We ran r2SCAN on ordered Sn0.5Ge0.5C7 in P-4m2, No. 115 (+1% (001) biaxial strain) and found that its energy relative to the unstrained structure is 3.101 meV per atom and its mean in-plane stress σ_∥ (positive = tensile) is 6.572 GPa.

We ran PBEsol on Ho2O2S in P-3m1, No. 164 and found that its magnetic moment is 1.60 μB/atom.

When ordered Cd0.5Hg0.5I2 in P-4m2, No. 115 (-1.5% (001) biaxial strain) is calculated with HSE06@PBE, the calculated minimum direct band gap is 2.406 eV.

When ordered CrS0.5Se0.5 in P4mm, No. 99 is calculated with rev-vdW-DF2, the formation enthalpy is -0.43 eV atom⁻¹.

We ran Stillinger-Weber (force field) on zinc-blende HgSe (-1.2% (001) biaxial strain) and found that its minimum optical phonon frequency ω_min at the Γ point (imaginary modes negative) is 217.3 cm⁻¹.

We ran PET-OMat-S+D3(BJ) (machine-learned potential) on ordered Mg0.5Zn0.5O in P3m1, No. 156 and found that its cell volume per atom is 12.0 Å³/atom.

When ordered W0.875Mo0.125 in P-4m2, No. 115 (ε_[001] = +0.8%, uniaxial) is calculated with PBE, the calculated energy gap is 0.00 eV.

We ran HSE06 on cubic HfV2O7 in Pa-3, No. 205 ((111) in-plane biaxial strain of +2.4%, no out-of-plane cell relaxation) and found that its calculated energy gap is 3.93 eV.

We ran PET-OMat-S (machine-learned potential) on HfZrMo4N6 in P3m1, No. 156 ((0001) in-plane biaxial strain of +1.6%, no out-of-plane cell relaxation) and found that its energy relative to the unstrained structure is 9.533 meV per atom and its mean in-plane stress σ_∥ (positive = tensile) is 8.550 GPa.

We ran optB88-vdW on Te3MoO12 in R-3, No. 148 (+0.5% (0001) biaxial strain) and found that its effective mass of electrons is 0.58 m_e.

When CsAlSiO4 in P63, No. 173 is calculated with r2SCAN, the formation enthalpy is -3.06 eV atom⁻¹.

We ran B3LYP on BaSrZrTiO6 in F-43m, No. 216 ((001) in-plane biaxial strain of +2%, no out-of-plane cell relaxation) and found that its calculated energy gap is 4.06 eV.

When monoclinic WO3 in P21/c is calculated with HSE06@PBE, the calculated minimum direct band gap is 2.952 eV. When it is measured, the smallest direct gap is 3.5 eV (direct optical gap, photoelectrochemical).

When Ba2AlTaO6 in P4/mmm, No. 123 is calculated with PBEsol, the arithmetic mean of the Voigt and Reuss shear moduli is 114.4 GPa, the aggregate Young's modulus Y (VRH) is 280.9 GPa, the C11 is 341.6 GPa, the C12 is 105.6 GPa and the C13 is 106.3 GPa.

We ran r2SCAN on ordered AlAs0.5Sb0.5 in R3m, No. 160 (ε_[11-20] = +2%, uniaxial) and found that its unit-cell edge length a is 4.194 angstrom, its cell parameter along the c axis is 20.52 angstrom, its density is 3.943 g/cm³, its mean distance to the closest neighbouring atom is 2.520 angstrom, its shortest Al–X distance (X in the first shell) is 2.465 angstrom and its longest Al bond length in the first coordination shell is 2.668 angstrom.

We ran PBEsol on AsCuS2 in P3m1, No. 156 and found that its minimum optical phonon frequency ω_min at the Γ point (imaginary modes negative) is 33.18 cm⁻¹.

We ran PBEsol on ZrO2 in P42/nmc (+2.4% biaxial strain in the (001) plane) and found that its energy relative to the unstrained structure is 20.98 meV per atom and its mean in-plane stress σ_∥ (positive = tensile) is 12.59 GPa.

When TlInClBr in P4mm (+2% uniaxial strain along [001]) is calculated with PBE, the reciprocal of the direction-averaged inverse hole effective mass is 0.473 m_e, the energy relative to the unstrained structure is 0.562 meV per atom and the σ_uniaxial (tensile > 0) is 0.283 GPa.

When Mn3Sn in I4/mmm, No. 139 is calculated with PBEsol, the DOS within ~0.2 eV of E_F is 0.621 states/eV per atom, the average v_F is 2.576 10⁵ m/s, the near-E_F spin polarization is -65.99 % and the largest on-site spin moment is 3.064 Bohr magnetons. Experiment gives Mn3Sn (hexagonal, AB-stacked breathing kagome, P63/mmc) an ordered moment of 3 μB (for Mn, neutron diffraction).

When Ag5CuSn2 in Pmm2, No. 25 (uniaxial strain ∥ [100]: -4.5%, transverse dimensions constant) is calculated with PBEsol, the DOS within ~0.2 eV of E_F is 0.282 states/eV per atom and the σ_uniaxial (tensile > 0) is -8.121 GPa.

When Ca5Ge3H in I4/mcm, No. 140 (+4.5% shear deformation between [100] and [001]) is calculated with PBE+D3(BJ), the energy relative to the unstrained structure is 5.010 meV per atom and the shearing stress is 1.572 GPa.

We ran PET-OMat-S (machine-learned potential) on Mg2HgTe3 in I-4m2 and found that its arithmetic mean of the Voigt and Reuss shear moduli is 11.61 GPa, its aggregate Young's modulus Y (VRH) is 31.27 GPa, its C11 is 54.64 GPa, its C12 is 20.00 GPa, its C13 is 29.22 GPa and its C33 is 41.17 GPa.

We ran revTPSS on TiMo2 in Fmmm, No. 69 and found that its DOS within ~0.2 eV of E_F is 1.046 states/eV per atom and its average v_F is 4.505 10⁵ m/s.

We ran PBE on LaYAl2O6 in R32, No. 155 (remark: doubtful) and found that its reciprocal of the direction-averaged inverse hole effective mass is 1.008 m_e.

When ordered AlP0.5As0.5 in P-4m2, No. 115 is calculated with AM05, the calculated minimum direct band gap is 1.409 eV.

When LiPd4Au2Cd in Pmmm, No. 47 is calculated with rSCAN, the DOS within ~0.2 eV of E_F is 0.369 states/eV per atom.

When WAl12 in Im-3, No. 204 is calculated with r²SCAN+rVV10, the DOS within ~0.4 eV of E_F is 0.296 states/eV per atom.

When Sc2O3 in P6/mmm is calculated with HSE06, the calculated energy gap is 3.01 eV. As measured, Sc2O3 (Ia-3) has a band gap of 6.3 eV.

We ran PBE+D3(BJ) on Ga4TeSe2S in P3m1 (-3.6% biaxial strain in the (0001) plane) and found that its energy relative to the unstrained structure is 23.41 meV per atom and its mean in-plane stress σ_∥ (positive = tensile) is -4.440 GPa.

We ran r2SCAN on HfWN2 in P-6m2 (+1.5% uniaxial strain along [1-100]) and found that its calculated energy gap is 0.00 eV.

We ran WC on Mg4GeSiO8 in F-43m, No. 216 (in the unit cell of Mg4PbSiO8) and found that its calculated energy gap is 3.07 eV.

We ran PBE0@PBE on BaLiTeF in P4/nmm, No. 129 (-0.8% (110) biaxial strain) and found that its calculated energy gap is 4.04 eV.